Computed values

Experimentally, NaYbS2 (R-3m) has a = 3.904 Å (tabulated as the in-plane octahedron edge).
Q: What does BLYP give for NaYbS$_{2}$ (space group R$\bar{3}$m, no. 166)?
A: The length of lattice vector a is 4.033 Å and the lattice parameter c is 20.160 Å.

When RbF (Fm-3m) is measured, the band gap is 10.5 eV (rocksalt, 80 K, direct, Γ15(3/2)-Γ1 interband threshold, optical absorption).
Q: What does QSGW with the vertex give for rock-salt RbF (space group Fm-3m) (on the r2SCAN structure)?
A: The calculated direct gap E$_{g}$^dir is 11.07 eV.

Task: estimate the optB88-vdW result for rutile-type CoF$_{2}$ (remark: in its own antiferromagnetic order).
Answer: net magnetic moment μ 0.00 μ_B/atom

In the lab, Ba2NiWO6 (Fm-3m) shows a volume of 13.12 Å³/atom (diffraction).
Q: What does vdW-DF3-opt2 give for double perovskite Ba$_{2}$NiWO$_{6}$?
A: The atomic volume is 13.1 A^3/atom.

Q: What does HSEsol give for β-pyrochlore CsOs$_{2}$O$_{6}$?
A: The atomic volume is 14.2 A^3/atom.

Experimentally, AgInSe2 (I-42d) has a = 6.1, c = 11.645 Å (chalcopyrite, X-ray diffraction).
Task: estimate the RPBE result for tetragonal AgInSe$_{2}$.
Answer: length of lattice vector a 6.300 Å and lattice parameter c 12.208 Å

Q: What does HSEsol give for L12 FeNi$_{3}$ (space group Pm$\bar{3}$m, no. 221)?
A: The E$_{f}$ is -0.24 eV/atom.

Q: What does LDA give for Eu2O2(SO4) (space group C2/c)?
A: The site-resolved spin magnetic moment of Eu is 5.96 μB and the site-resolved spin magnetic moment of O is 0.20 μB.

Task: estimate the PBE0 result for trippkeite (CuAs$_{2}$O$_{4}$).
Answer: E$_{f}$ -1.10 eV/atom

Task: estimate the r²SCAN result for PdCrO$_{2}$ (space group R$\bar{3}$m, no. 166).
Answer: second-order elastic constant C$_{33}$ 544 GPa, second-order elastic constant C$_{44}$ 47.9 GPa and second-order elastic constant C$_{66}$ 75.0 GPa

Task: estimate the B3LYP result for hexagonal NbB$_{2}$.
Answer: atomic volume 9.3 A^3/atom

When Bi4GeTe7 (P-3m1) is measured, a = 4.353, c = 23.939 Å (300 K, powder XRD).
Task: estimate the MS2 result for Bi$_{4}$GeTe$_{7}$ (space group P$\bar{3}$m1, no. 164).
Answer: length of lattice vector a 4.334 Å and lattice parameter c 24.003 Å

Q: What does HSE06 give for spinel ZnGa$_{2}$O$_{4}$ (remark: the highest of several)?
A: The Γ-point LO phonon wavenumber is 679 cm-1.

Task: estimate the vdW-DF3-opt2 result for n = 2 Ruddlesden–Popper Sr$_{3}$Ti$_{2}$O$_{7}$.
Answer: E$_{f}$ -3.36 eV/atom

In experiments on SnTe (Fm-3m), the band gap is 0.18 eV (rock salt).
Q: What does LC-ωPBE give for rock salt SnTe (space group Fm$\bar{3}$m, no. 225) (on the r2SCAN structure)?
A: The calculated energy gap is 3.53 eV.

As measured, PtSi (Pnma) has a formation enthalpy of -120 kJ/mol, or -0.62 eV/atom (298.15 K).
Q: What does BEEF-vdW give for orthorhombic PtSi?
A: The E$_{f}$ is -0.59 eV/atom.

As measured, LaGaO3 (Pnma) has a volume of 11.78 Å³/atom (diffraction).
Task: estimate the revPBE result for orthorhombic perovskite LaGaO$_{3}$.
Answer: atomic volume 12.5 A^3/atom

Task: estimate the r2SCAN+D4 result for AlI3 (space group P21/c).
Answer: calculated direct gap E$_{g}$^dir 3.56 eV

Measurements on Cu2CdGeS4 (Pmn21) find a volume of 19.85 Å³/atom (diffraction).
Task: estimate the revPBE result for wurtzite-stannite Cu2CdGeS4 (space group Pmn21).
Answer: atomic volume 21.0 A^3/atom

Task: estimate the HLE17 result for sillenite-type Bi$_{12}$TiO$_{20}$ (on the r2SCAN structure).
Answer: calculated direct gap E$_{g}$^dir 3.57 eV

Task: estimate the GGA-PBEsol result for CoGa2O4 (space group Imma).
Answer: site-resolved spin magnetic moment of Co 2.42 μB

Task: estimate the HSE06 result for Ba$_{2}$In$_{2}$Se$_{5}$ (space group Pbca, no. 61) (on the r2SCAN+rVV10 structure).
Answer: calculated energy gap 2.36 eV

Experimentally, MnGeO3 (Pbca) has a volume of 12.07 Å³/atom (diffraction).
Task: estimate the LAK result for MnGeO3 (space group Pbca).
Answer: atomic volume 12.6 A^3/atom

In experiments on NdIr2 (Fd-3m), the formation enthalpy is -203 kJ/mol (give or take 0.016, by direct synthesis calorimetry).
Q: What does r²SCAN give for cubic Laves phase NdIr$_{2}$?
A: The E$_{f}$ is -0.78 eV/atom.